NbSe2 (space group P42/mnm), at 2.5 GPa by DFT-PBEsol (remark: without LO-TO splitting) => highest optical phonon frequency at Γ 291 cm⁻¹
Ba2GaAl (space group R3m) by HSE06+D3(BJ) (remark: without LO-TO splitting) => highest optical phonon frequency at Γ 315 cm⁻¹
Hg3SSeTe (space group Imm2) by DFT-r2SCAN (remark: without LO-TO splitting) => highest optical phonon frequency at Γ 216 cm⁻¹
CuPt4 (space group I4/m), (001) biaxial strain, ε = -1.6% by PET-MAD-S 1.6 (machine-learned potential) (remark: without LO-TO splitting) => highest optical phonon frequency at Γ 188 cm⁻¹
NiGe (space group Pmmn), on the lattice of NiSi by PET-MAD-S 1.6 (machine-learned potential) (remark: without LO-TO splitting) => highest optical phonon frequency at Γ 342 cm⁻¹
TlInZnSiTe4 (space group I222), +0.5% uniaxial strain along [100] by SevenNet-l3i5 (machine-learned potential) (remark: without LO-TO splitting) => highest optical phonon frequency at Γ 326 cm⁻¹
LuAlO3 (space group P21/m) by DFT-HSE06 (remark: without LO-TO splitting) => highest optical phonon frequency at Γ 798 cm⁻¹
HfSi2GeO8 (space group Cmm2) by PET-OMAD-S (machine-learned potential) (remark: without LO-TO splitting) => highest optical phonon frequency at Γ 878 cm⁻¹
SrCl2 (space group P-3m1) by r2SCAN+D3(BJ) (remark: without LO-TO splitting) => highest optical phonon frequency at Γ 180 cm⁻¹
YCu2Ga2 (space group I4/mmm) by DFT-HSE06 (remark: without LO-TO splitting) => highest optical phonon frequency at Γ 233 cm⁻¹
Cs2Li4Br5Cl (space group I-42m), shear strain of +1.2% between the [100] and [001] directions by DFT-r2SCAN (remark: without LO-TO splitting) => highest optical phonon frequency at Γ 375 cm⁻¹
hexagonal Co3N, (11-20) biaxial strain, ε = -2.25% by PET-OMat-S (machine-learned potential) (remark: without LO-TO splitting) => highest optical phonon frequency at Γ 584 cm⁻¹
HfWGeSi3 (space group P4mm) by DFT-PBEsol (remark: without LO-TO splitting) => highest optical phonon frequency at Γ 355 cm⁻¹
Zn6S3Se2Te (space group P3m1) by DFT-PBEsol (remark: without LO-TO splitting) => highest optical phonon frequency at Γ 327 cm⁻¹
trigonal Se (space group P3121) by r2SCAN+D3(BJ) (remark: without LO-TO splitting) => highest optical phonon frequency at Γ 234 cm⁻¹; vs experiment: highest zone-centre phonon = 233 cm⁻¹ (trigonal, vibrational spectroscopy)
ZrIrCu (space group Cmcm) by DFT-HSE06 (remark: without LO-TO splitting) => highest optical phonon frequency at Γ 233 cm⁻¹
Fe3PtB2 (space group Fmm2) by DFT-r2SCAN (remark: without LO-TO splitting) => highest optical phonon frequency at Γ 507 cm⁻¹
HfMo2NbN4 (space group Pmm2) by DFT-PBEsol (remark: without LO-TO splitting) => highest optical phonon frequency at Γ 664 cm⁻¹
tetragonal BaO2 by DFT-r2SCAN (remark: without LO-TO splitting) => highest optical phonon frequency at Γ 911 cm⁻¹; vs experiment: highest zone-centre phonon = 843 cm⁻¹ (powder, Raman)
Ga2AlBAs4 (space group R3m) by DFT-r2SCAN (remark: without LO-TO splitting) => highest optical phonon frequency at Γ 639 cm⁻¹
NbIr2 (space group I4/mmm) by DFT-r2SCAN (remark: without LO-TO splitting) => highest optical phonon frequency at Γ 179 cm⁻¹
SiC2N4 (space group Pn-3m), at 3 GPa by DFT-PBEsol (remark: without LO-TO splitting) => highest optical phonon frequency at Γ 2479 cm⁻¹
Y2CuSn (space group P4/mmm) by PET-OMAD-S (machine-learned potential) (remark: without LO-TO splitting) => highest optical phonon frequency at Γ 197 cm⁻¹
Y2NiAg (space group Amm2), shear strain of +6.75% between the [001] and [100] directions by DFT-HSE06 (remark: without LO-TO splitting) => highest optical phonon frequency at Γ 192 cm⁻¹
Ta2ZnAl (space group Amm2), (001)-plane biaxial strain: +3%, cell clamped out of plane by DFT-PBEsol (remark: without LO-TO splitting) => highest optical phonon frequency at Γ 345 cm⁻¹
ScSnTe (space group P4/nmm) by DFT (LDA) (remark: without LO-TO splitting) => highest optical phonon frequency at Γ 203 cm⁻¹
LaRuIn5 (space group P4/mmm) by PET-MAD-S 1.6 (machine-learned potential) (remark: without LO-TO splitting) => highest optical phonon frequency at Γ 193 cm⁻¹
Nb2Pd (space group I4/mcm) by DFT-PBEsol (remark: without LO-TO splitting) => highest optical phonon frequency at Γ 308 cm⁻¹
Cu3Pt (space group Pm-3m) by PET-OMAD-S (machine-learned potential) (remark: without LO-TO splitting) => highest optical phonon frequency at Γ 234 cm⁻¹
Ag4Co (space group I4/m) by DFT-PBEsol (remark: without LO-TO splitting) => highest optical phonon frequency at Γ 209 cm⁻¹
CaGeTe2 (space group R-3m) by PET-OMat-S (machine-learned potential) (remark: without LO-TO splitting) => highest optical phonon frequency at Γ 184 cm⁻¹
PtTe5 (space group P2/m), +3.38% shear strain between [010] and [100] by DFT-HSE06 (remark: without LO-TO splitting) => highest optical phonon frequency at Γ 174 cm⁻¹